Calculated properties

formula, space group, theory, remark, volume [Å³ per atom], lab value
Hf2ZrSSe5, "Cm, monoclinic", r²SCAN+D3(BJ), -, 24.9, -
Li4GeS3O, "Cmc2_1, orthorhombic", DFT-PBE, -, 16.5, -
Cs4ZnHgCl8, "Pm, monoclinic", PET-OMat-S (machine-learned potential), -, 38.9, -
Cs2O, R-3m, AM05, -, 36.8, volume = 33.10 Å³/atom (diffraction)
RuNiSi4, "P4/mmm, tetragonal", MACE-MPA-0 (machine-learned potential), doubtful: it relaxed to a cell whose proportions differ from the given one's by over 8%, 14.4, -
TiZrO4, "P2_1/c, monoclinic", DFT-PBEsol, -, 11.5, -
Co2GeSi, "P2_1, monoclinic", DFT (LDA), -, 11.0, -
orthorhombic WTe2, -, PBE+D3(BJ), -, 24.5, -
In4Al2P3As3, "Cm, monoclinic", DFT-PBE, -, 25.9, -
TaNbTiVO8, "Cm, monoclinic", DFT-PBEsol, -, 12.7, -
HgZn3Se4, "Cm, monoclinic", DFT-PBE, -, 25.3, -
Ni2SbAs, P-6m2, DFT-PBEsol, -, 15.4, -
InSb-I, -, DFT-PBEsol, -, 34.7, volume = 34.12 Å³/atom (diffraction)
DyLaRu6B4, "P6/mmm, hexagonal", MACE-MPA-0 (machine-learned potential), -, 13.6, -
RuPt, "C2/m, monoclinic", DFT-PBEsol, -, 14.2, -
SrCa3, Pm-3m, MACE-MPA-0 (machine-learned potential), -, 45.4, -
α-GeSe, "Pnma, orthorhombic", rev-vdW-DF2, -, 23.4, volume = 22.57 Å³/atom (diffraction)
FeSi-type OsSi, P213, DFT-r2SCAN, -, 13.5, volume = 13.22 Å³/atom (diffraction)
HfSe2, P21/c, MACE-MPA-0 (machine-learned potential), -, 23.0, -
Hf2ZrCN2, "P-3m1, trigonal", MACE-MPA-0 (machine-learned potential), -, 12.1, -
Na2TaNbS6, "R3, rhombohedral", optB88-vdW, -, 21.7, -
Ge7C, P-43m, GFN1-xTB (tight binding), -, 21.3, -
ScInN2, "Pmmn, orthorhombic", DFT-PBE, -, 12.3, -
RhCoNi3, "Imm2, orthorhombic", DFT-PBEsol, -, 11.1, -
Cs2PtH3F3, "Fmm2, orthorhombic", DFT-PBEsol, -, 18.8, -
WAl5, "P6_322, hexagonal", DFT-r2SCAN, -, 15.1, -
TiSiGe, "P2/c, monoclinic", DFT-r2SCAN, -, 14.9, -
HfFe6Ge6, "P6/mmm, hexagonal", DFT-PBEsol, not the ground state, 12.9, volume = 13.47 Å³/atom (diffraction)
Cs2IBr, "P4/mmm, tetragonal", PBE+D4, -, 53.6, -
Pb4TeS3, Pm-3m, PET-OMat-S (machine-learned potential), -, 29.4, -
HfZrBr2Cl6, "P1, triclinic", PBE+D3(BJ), -, 28.8, -
BeZn2S2Se, Imm2, DFT-PBEsol, -, 18.4, -